When SiC (8-layer polytype, P63mc) is measured, the size of the birefringence is 0.0377 (doped, at 584 nm, interference fringes in a prism). When SiC (phase not stated) is measured, the electronic permittivity is 6.7 (table mostly at 300 K) and the refractive index is 2.67 (infrared). We ran HSE on 8H-SiC (P6<sub>3</sub>mc, No. 186) and found that its high-frequency dielectric constant is 6.44, its refractive index is 2.54, its double refraction is 0.027, its sub-bandgap reflectance is 0.189 and its α<sub>e</sub> is 3.18 Å³ per formula unit.

We ran HSE on Cs<sub>2</sub>MnO<sub>4</sub> (Pnma, No. 62) and found that its high-frequency dielectric constant is 2.85, its refractive index is 1.69, its double refraction is 0.026, its sub-bandgap reflectance is 0.065 and its α<sub>e</sub> is 13.5 Å³ per formula unit.

When SrAg<sub>2</sub>(CO<sub>3</sub>)<sub>2</sub> (P-3, No. 147) is calculated with r2SCAN and r2SCAN+rVV10, the high-frequency dielectric constant is 3.04, the ε<sub>ion</sub> is 3.86, the refractive index is 1.74, the double refraction is 0.146, the sub-bandgap reflectance is 0.074 and the α<sub>e</sub> is 14.8 Å³ per formula unit.

When CoSF (P2/m, No. 10) is calculated with HSE, the high-frequency dielectric constant is 5.64, the refractive index is 2.37, the double refraction is 0.567, the sub-bandgap reflectance is 0.166 and the α<sub>e</sub> is 5.84 Å³ per formula unit.

We ran r²SCAN on LaMg<sub>2</sub>H<sub>7</sub> (P4<sub>1</sub>2<sub>1</sub>2, No. 92) and found that its high-frequency dielectric constant is 5.47, its ε<sub>ion</sub> is 11.5, its refractive index is 2.34, its double refraction is 0.033, its sub-bandgap reflectance is 0.161 and its α<sub>e</sub> is 13.7 Å³ per formula unit.

When MgMn<sub>3</sub>Te<sub>4</sub> (P-4m2, No. 115) is calculated with HSE, the high-frequency dielectric constant is 5.78, the refractive index is 2.40, the double refraction is 0.016, the sub-bandgap reflectance is 0.170 and the α<sub>e</sub> is 37.0 Å³ per formula unit.

When NiP<sub>2</sub>O<sub>6</sub> (C2/c, No. 15) is calculated with r2SCAN+U and HSE06, the high-frequency dielectric constant is 2.79, the ε<sub>ion</sub> is 3.05, the refractive index is 1.67, the double refraction is 0.018, the sub-bandgap reflectance is 0.063 and the α<sub>e</sub> is 8.91 Å³ per formula unit.

When MgSeO<sub>4</sub> (Cmcm, No. 63) is calculated with r²SCAN, the high-frequency dielectric constant is 2.81, the ε<sub>ion</sub> is 4.00, the refractive index is 1.68, the double refraction is 0.029, the sub-bandgap reflectance is 0.064 and the α<sub>e</sub> is 6.52 Å³ per formula unit.

We ran PBEsol+U on MnSb2F12 (P-1) and found that its high-frequency dielectric constant is 2.14, its ε<sub>ion</sub> is 2.32, its refractive index is 1.46, its double refraction is 0.021, its sub-bandgap reflectance is 0.035 and its α<sub>e</sub> is 15.2 Å³ per formula unit.

When spinel Cu<sub>2</sub>GeO<sub>4</sub> is calculated with HSE, the high-frequency dielectric constant is 4.09, the refractive index is 2.02, the double refraction is 0.215, the sub-bandgap reflectance is 0.114 and the α<sub>e</sub> is 9.17 Å³ per formula unit.

We ran HSE on NH4K5Zn4Sn5S17 (I-4m2) and found that its high-frequency dielectric constant is 3.85, its refractive index is 1.96, its double refraction is 0.093, its sub-bandgap reflectance is 0.106 and its α<sub>e</sub> is 104 Å³ per formula unit.

We ran r2SCAN and r2SCAN+rVV10 on KPb<sub>2</sub>(CO<sub>3</sub>)<sub>2</sub>F (P6<sub>3</sub>/mmc, No. 194) and found that its high-frequency dielectric constant is 3.60, its ε<sub>ion</sub> is 26.9, its refractive index is 1.90, its double refraction is 0.272, its sub-bandgap reflectance is 0.096 and its α<sub>e</sub> is 18.3 Å³ per formula unit.